crystal; symmetry; theory; result; measured
GaInO5Zn2; Cm; r2SCAN; "elastic constant C44 61.7 GPa; elastic constant C55 60.3 GPa; elastic constant C66 54.2 GPa; elastic constant C15 0.6 GPa; elastic constant C25 0.4 GPa; elastic constant C35 0.7 GPa"; -
Ca3AlO; Pm-3m; r2SCAN; "nearest-neighbour Ca–O distance 2.41 Å; nearest-neighbour Ca–Al distance 3.41 Å"; -
Ag5ZnAl; Cmcm; r2SCAN; formation energy per atom 0.01 eV per atom; -
Pt6SiY2; C2/m; r2SCAN; "imaginary part of the dielectric constant due to interband transitions at 0.5 eV 64; imaginary part of the dielectric constant due to interband transitions at 0.75 eV 39; imaginary part of the dielectric constant due to interband transitions at 1 eV 26; imaginary part of the dielectric constant due to interband transitions at 1.25 eV 31; imaginary part of the dielectric constant due to interband transitions at 1.5 eV 32; imaginary part of the dielectric constant due to interband transitions at 2 eV 23"; -
TiCrGaC; P-6m2; r2SCAN; "Ga 4p orbital occupancy per atom 2.2; occupied Ga 4p band centre relative to EF -2.97 eV; C 2p orbital occupancy per atom 3.3; occupied C 2p band centre relative to EF -4.13 eV"; -
Ir2La4Pt; I-42d; r2SCAN; "imaginary part of the dielectric constant due to interband transitions at 3 eV 19; imaginary part of the dielectric constant due to interband transitions at 5 eV 9.0"; -
CoCu2O2S2Sr2; I4/mmm; r2SCAN; magnetic moment per atom 0.00 μB/atom; -
AgF12Sb2; P-1; r2SCAN+rVV10; "conduction-band density-of-states effective mass 26 m_e; CB effective density of states at 300 K 3.4e+21 cm^-3; separation between the lowest conduction band and the next one of the same spin 3.24 eV; mh 26 m_e; in-plane mh* 18 m_e; DOS effective mass m*_DOS (holes) 15 m_e"; -
Sc4AgS2; Cmcm; r2SCAN; "shear modulus of elasticity 46.5 GPa; elastic modulus (E) 119 GPa; negative ratio of transverse to axial strain 0.28; ρ 4.19 g cm⁻³; B 90.1 GPa; universal anisotropic index 0.58"; -
CrF6Sn2; P-1; HSE06; "theoretical minimum direct band gap 4.09 eV; theoretical E_gap with SO coupling 4.07 eV"; -
InRh2Si; Cmcm; r2SCAN; "average Bader charge of Rh -0.78 e; average Bader charge of In 0.69 e; average Bader charge of Si 0.86 e"; -
Cl2Hg3Te2; I213; HSE06; theoretical band-gap energy 2.78 eV; band gap = 2.63 eV (295 K, absorption edge)
NSb2Ti4; Pbam; r2SCAN; modulus of the Ti atomic spin moment with SO coupling 0.11 Bohr magnetons; -
Au4CaMg2Y; R-3m; r2SCAN; DOS at the Fermi level 0.53 per eV per atom; -
Cl8CrMn2Na; P2/m; HSE06; "magnitude of the largest Mn magnetic moment within atomic spheres 4.47 Bohr magnetons; magnitude of the largest Cr magnetic moment within atomic spheres 2.84 Bohr magnetons"; -
Cu2GeNb; P4/mmm; r2SCAN; "shortest Cu–Cu distance 2.65 Å; nearest-neighbour Nb–Ge distance 2.65 Å"; -
N8Na4Pu3W; C2/m; r2SCAN; density of states at the Fermi energy including spin-orbit interaction 0.15 per eV per atom; -
NaBa3NpO6; R-3c; r2SCAN+U; magnetic polarization J 0.12 T; -
AgCl6Pa; C2/m; r2SCAN+rVV10; "valence-band effective DOS at 300 K 1.6e+20 cm^-3; energy separation ΔE to the next valence band 0.60 eV"; -
C4H4B2N20; P-1; r2SCAN+rVV10; "electric field gradient Vzz at B 0.65 ×10²¹ V/m²; ηQ(B) 0.22; magnitude of the B quadrupole coupling constant 0.634 MHz; highest NQR transition frequency for B 0.319 MHz"; -
ordered Ta0.5Nb0.5W; F-43m; r2SCAN; "color coordinate L* 79; a* 0.00; CIELAB b* 2; chroma C* 2"; -
CGeMn3; Cmcm; r2SCAN; "Mn 3d orbital occupancy per atom 5.7; occupied Mn 3d band centre relative to EF -2.73 eV; Ge 4s orbital occupancy per atom 1.5; occupied Ge 4s band centre relative to EF -9.63 eV; Ge 4p orbital occupancy per atom 3.2; occupied Ge 4p band centre relative to EF -4.05 eV"; -
Cs2FeO4Tl; I-4; r2SCAN+U; mean atomic spin moment of iron including its induced spin density 5 Bohr magnetons; -
Tl5BiS4; C2/m; r2SCAN shifted to the HSE06 gap + spin-orbit coupling; "theoretical E_onset − Eg 0.29 eV; energy at which direct absorption first reaches 10 per micrometre 1.71 eV; direct-transition absorption coefficient α(589 nm) 25 per μm; maximum theoretical PV efficiency for a 0.5-micrometer-thick absorber (direct absorption only) 18.5 %"; -